## rhombohedral Y2SnC (yttrium tin carbide) (#166), (11-20) face, 7.2 Å thick film
SOGGA results
remark: doubtful
density of states within about 0.2 eV of the Fermi level: 0.386 states/eV per atom

## rhombohedral RbK2SbBr6 (#146), tellurium at the bromine position (Te_{Br}) (site 2 of 2), 1 in every 18 substituted
GGA-PBEsol results
computed widest gap near the Fermi level: 1.750 eV
computed gap between filled and empty levels: 0.505 eV

## BaSc2HfO6 (Pmc21)
r2SCAN+D3(BJ) results
static dielectric constant: 23.9

## rhombohedral lithium antimony hexafluoride (#148), (10-10) face, 4.5 Å thick film
DFT-LDA results
ionization potential: 7.35 eV

## hexagonal Ta2NbVN4 (tantalum niobium vanadium nitride) (#187), oxygen at the nitrogen position (O_{N}) (next to 3 Ta and 3 V), 1 in every 16 substituted
r2SCAN meta-GGA results
lattice constant a: 2.904 Å
lattice constant c: 11.29 Å
mean distance from the doped site to its 6 nearest neighbours: 2.196 Å
change in volume per atom: 0.204 %

## ZnAl2O4 spinel (Fd-3m), Nb substituting for Al, 1 in 8
HSE06 hybrid DFT results
computed widest gap near the Fermi level: 3.455 eV
computed gap between filled and empty levels: 1.695 eV
net spin moment of the cell: 2 μB
largest spin moment on one atom: 1.489 μB

## Ba2Au2Sn (Immm), (100) surface, 4.8 Å film
DFT-LDA results
electron affinity: 2.31 eV

## monoclinic Sc2NO (#15), (110) face, 9.5 Å thick film
HSE06 hybrid DFT results
computed band gap: 0.00 eV

## Ag8In (I4/mmm)
r2SCAN+SOC results
density of states within about 0.2 eV of the Fermi level: 0.261 states/eV per atom

## tetragonal Ca-Zn-Ga compound Ca6ZnGa (#139)
r2SCAN meta-GGA results
volume: 33.3 Å³/atom

## rhombohedral Ca-Rh-Ag compound Ca4RhAg3 (#166)
HSE06 hybrid DFT results
density of states within about 0.4 eV of the Fermi level: 0.392 states/eV per atom

## cubic Sc-Au-Zn-In compound ScAuZnIn (#216)
WC results
remark: doubtful
density of states within about 0.2 eV of the Fermi level: 0.368 states/eV per atom
mean Fermi velocity: 7.172 10⁵ m/s

## tetragonal Ca-Pd-Au-Ga compound CaPdAuGa2 (#129), (100) face, 4.2 Å thick film
PET-OMat-S (machine-learned potential) results
surface energy: 0.72 J/m2

## tetragonal In2GaP2As (#119)
r2SCAN+D3(BJ)-ATM results
computed widest gap near the Fermi level: 0.910 eV
computed gap between filled and empty levels: 0.910 eV

## tetragonal Ta-Co-Al compound Ta2Co2Al (#127), (100) face, 13.6 Å thick film
r2SCAN meta-GGA results
mean distance to the nearest neighbour: 2.495 Å
distance between the film's outermost nuclei: 12.17 Å
shortest distance between two atoms: 2.410 Å

## tetragonal CdZnTe2 (cadmium zinc telluride) (#115), neutral oxygen interstitial (O_{i}), 32-atom host supercell, chemical potentials taken from the elemental phases
HSE06 hybrid DFT results
remark: doubtful
formation energy: -0.19 eV

## triclinic Mg2In2La2PtLi (#1)
HSEsol results
density of states within about 0.4 eV of the Fermi level: 0.477 states/eV per atom

## CaPb4S5 (Immm), neutral Ca-on-Pb antisite (site 2 of 2), 30-atom cell, from the pure elements
r2SCAN meta-GGA results
formation energy: -3.47 eV

## Bi5SbSe2Te7 (P1), neutral Bi vacancy (site 2 of 5), 30-atom cell
rVV10 results
computed widest gap near the Fermi level: 0.211 eV
computed gap between filled and empty levels: 0.000 eV

## hexagonal Ir-Rh-Cu compound IrRh3Cu3 (#176)
r2SCAN+SOC results
computed band gap: 0.00 eV

## MoCr4 (I4/m), (100) surface, 9.7 Å film
PET-OMat-S (machine-learned potential) results
surface energy: 3.12 J/m2

## trigonal In7GaSe6S2 (#156), lead at the indium position (Pb_{In}) (site 2 of 7), 1 in every 21 substituted
rVV10 results
remark: doubtful
substitution energy: 1.08 eV

## rhombohedral cadmium metastannate (#161)
mTASK results
computed band gap: 2.41 eV
measured: CdSnO3 (Pnma): band gap 3.0 eV (powder)

## rhombohedral bismuth iron oxide (#161), tantalum at the bismuth position (Ta_{Bi}), 1 in every 8 substituted
HSE06 hybrid DFT results
computed widest gap near the Fermi level: 1.742 eV
computed gap between filled and empty levels: 0.145 eV
net spin moment of the cell: 2 μB
largest spin moment on one atom: 4.055 μB